Computed values

## CuMg2 (Fddd)
revTPSS results
mean atomic volume: 18 Å^3/atom
measured: volume = 18.22 Å³/atom (diffraction)

## 3R-InAgO2
DFT-LDA results
mean atomic volume: 14 Å^3/atom
measured: volume = 14.63 Å³/atom (diffraction)

## CaC2-type LuC2
B3LYP results
mean atomic volume: 13 Å^3/atom

## D024 Pd3Ti (P63/mmc)
r2SCAN+rVV10 results
mean atomic volume: 15 Å^3/atom
measured: Pd3Ti (Pm-3m): volume = 13.94 Å³/atom (diffraction)

## Cu12Sb4S13 (I-43m)
rVV10 results
mean atomic volume: 20 Å^3/atom
measured: volume = 19.00 Å³/atom (295 K, diffraction)

## CsCl-type ZnTm
HSEsol results
mean atomic volume: 21 Å^3/atom
measured: volume = 21.70 Å³/atom (diffraction)

## KYbSiS4 (P21)
rev-vdW-DF2 results
mean atomic volume: 24 Å^3/atom
measured: volume = 24.10 Å³/atom (298 K, diffraction)

## hexagonal CdSe
revPBE+D3 results
mean atomic volume: 28 Å^3/atom
measured: volume = 28.05 Å³/atom (diffraction)

## YCsTe3O8 (R-3)
vdW-DF2 results
mean atomic volume: 19 Å^3/atom
measured: volume = 17.48 Å³/atom (298 K, diffraction)

## LiI (Fm-3m)
r2SCANh results
mean atomic volume: 27 Å^3/atom
measured: volume = 27.00 Å³/atom (diffraction)

## orthorhombic FeLaO3 (Pnma)
optB88-vdW results
mean atomic volume: 12 Å^3/atom
measured: volume = 12.10 Å³/atom (50 K, diffraction)

## NaSi3BO8 (P-1)
r²SCAN results
mean atomic volume: 11 Å^3/atom
measured: volume = 11.30 Å³/atom (diffraction)

## kagome-staircase V2Ni3O8
GGA-PBEsol results
mean atomic volume: 10 Å^3/atom
measured: volume = 10.70 Å³/atom (299 K, diffraction)

## α-PdTi
SCAN results
mean atomic volume: 15 Å^3/atom
measured: PdTi (Pm-3m): volume = 16.08 Å³/atom (diffraction)

## hexagonal MnLuO3 (P63cm)
r2SCAN+rVV10 results
mean atomic volume: 12 Å^3/atom
measured: volume = 11.98 Å³/atom (diffraction)

## HgCl2 (Pnma)
GGA-PBE results
remark: it relaxed far from the starting structure
mean atomic volume: 34 Å^3/atom
measured: volume = 27.37 Å³/atom (diffraction)

## B2 AlNi (Pm-3m)
vdW-DF-cx results
mean atomic volume: 12 Å^3/atom
measured: volume = 11.96 Å³/atom (diffraction)

## half-Heusler MnNiSb (F-43m)
HSEsol results
mean atomic volume: 17 Å^3/atom
measured: volume = 17.23 Å³/atom (diffraction)

## PbPd3 (Pm-3m)
r2SCAN-L results
mean atomic volume: 17 Å^3/atom
measured: volume = 16.16 Å³/atom (diffraction)

## α-PbAlO4B
revTPSS results
mean atomic volume: 12 Å^3/atom
measured: volume = 11.33 Å³/atom (diffraction)

## double perovskite TaYBa2O6 (Fm-3m)
r2SCANh results
mean atomic volume: 15 Å^3/atom

## VNa3B6O13 (P212121)
vdW-DF-cx results
mean atomic volume: 11 Å^3/atom
measured: volume = 10.77 Å³/atom (273 K, diffraction)

## HgTe (F-43m)
revPBE+D3 results
mean atomic volume: 35 Å^3/atom
measured: volume = 33.50 Å³/atom (diffraction)

## SbAs (R3m)
optB86b-vdW results
mean atomic volume: 26 Å^3/atom
measured: SbAs (R-3m): volume = 25.35 Å³/atom (diffraction)

## rock-salt PbTe (Fm-3m)
PBE+D3 results
mean atomic volume: 34 Å^3/atom
measured: volume = 33.60 Å³/atom (diffraction)

## celestine (SrSO4) (Pnma)
PBE+D3 results
mean atomic volume: 13 Å^3/atom
measured: volume = 12.83 Å³/atom (diffraction)

## Pb5Ge3O11 (P3)
r²SCAN results
mean atomic volume: 17 Å^3/atom
measured: volume = 16.95 Å³/atom (298 K, diffraction)

## perovskite BaZrS3 (Pnma)
r2SCAN+D4 results
mean atomic volume: 25 Å^3/atom

## kagome Sn2Fe3 (R-3m)
r²SCAN results
mean atomic volume: 16 Å^3/atom

## Re4Si7 (Cm)
HSE06+D3 results
mean atomic volume: 13 Å^3/atom

## SrZrO3 (Pnma)
B3LYP results
mean atomic volume: 14 Å^3/atom
measured: volume = 13.79 Å³/atom (diffraction)

## B11 AgZr (P4/nmm)
r²SCAN results
mean atomic volume: 20 Å^3/atom
measured: volume = 19.85 Å³/atom (diffraction)